Compound & Symmetry & System & Functional & Remark & Result & measured \\
\hline
orthorhombic Pd$_{3}$Cs$_{2}$S$_{4}$ & Fmmm, no. 69 & - & r²SCAN & doubtful: it includes the strain energy of another functional's geometry & formation enthalpy -0.90 eV per atom & - \\
orthorhombic Mg$_{4}$AsBrCl$_{4}$ & Amm2, no. 38 & - & GGA-PBEsol & - & Hill shear modulus 9.95 GPa; VRH Young's modulus 27.06 GPa; max. Γ phonon freq. (computed cell) 315.2 1/cm; ΔE$_{mix}$ vs. P$\bar{6}$2m Mg$_{4}$AsCl$_{5}$ and P$\bar{6}$2m Mg$_{4}$AsBr$_{5}$ 0.818 meV per atom; Poisson's ratio (Voigt–Reuss–Hill average) 0.360; isotropic aggregate V$_{P}$ 4.195 km/s & - \\
monoclinic AlGaInN$_{3}$ & Cm, no. 8 & neutral In on the Ga site (In$_{\mathrm{Ga}}$) (site 1 of 2), 36-atom supercell, referenced to the pure elements & PET-OMat-S (machine-learned potential) & - & formation enthalpy 1.16 eV & - \\
cubic ZnS & - & - & GGA-PBE & - & ⟨ε$_{∞}$⟩ 5.928 & electronic permittivity 5.13 (cubic) \\
KF & Fm-3m & (110) surface, 3.8 Å film & GGA-PBEsol & - & IP 5.86 eV & KF (Fm-3m): ionisation energy 10.44 eV (photoelectric threshold) \\
FeB-type HfSi & Pnma, no. 62 & - & PET-MAD-S 1.6 (machine-learned potential) & - & average volume per atom 16.9 Å^3/atom & volume 16.97 Å³/atom (diffraction) \\
karelianite (V$_{2}$O$_{3}$) & - & (0001) surface plane, 9.5 Å thick & GGA-PBEsol & doubtful & density of states N(E) averaged over approximately E$_{F}$ ± 0.2 eV 0.523 states/eV per atom; spin polarization near the Fermi level 57.13 %; maximum atom-resolved spin moment 1.272 μ_B & - \\
trigonal ordered Sc$_{3}$Ga$_{0.5}$Al$_{1.5}$BN$_{6}$ & P31m, no. 157 & - & GGA-PBE & - & reciprocal of the direction-averaged inverse hole effective mass 3.157 m_e & - \\
MgF2 & Imma & neutral F interstitial, 24-atom cell, F-rich & LDA & doubtful: it includes the strain energy of another functional's geometry & formation enthalpy 0.25 eV & - \\
orthorhombic VTiO$_{4}$ & Cmmm, no. 65 & - & PET-OMat-S (machine-learned potential) & - & average volume per atom 10.5 Å^3/atom & - \\
HfNbAlC & P-3m1 & P substituting for C (next to 6 Nb), 1 in 8 & GGA-PBE & - & density of states N(E) averaged over approximately E$_{F}$ ± 0.4 eV 0.383 states/eV per atom & - \\
SrHfZn2 & P4/mmm & - & MACE-MPA-0 (machine-learned potential) & without LO-TO splitting & maximum zone-center phonon frequency (no LO-TO splitting) 141 1/cm & - \\
PdRh & - & (110)-cut slab, ≈8-Å-thick layer, film plane {100} in the underlying cubic frame & WC & - & density of states N(E) averaged over approximately E$_{F}$ ± 0.2 eV 1.749 states/eV per atom & - \\
fluorite-type CoSi2 & Fm-3m & - & revPBE & - & theoretical band-gap energy 0.00 eV & - \\
rock-salt YAs & Fm-3m & - & GGA-PBE & - & density of states N(E) averaged over approximately E$_{F}$ ± 0.2 eV 0.111 states/eV per atom & - \\
Sc2Cd2InGaC4 & I-42m & - & GW (G0W0 from PBE) & - & theoretical band-gap energy 0.67 eV & - \\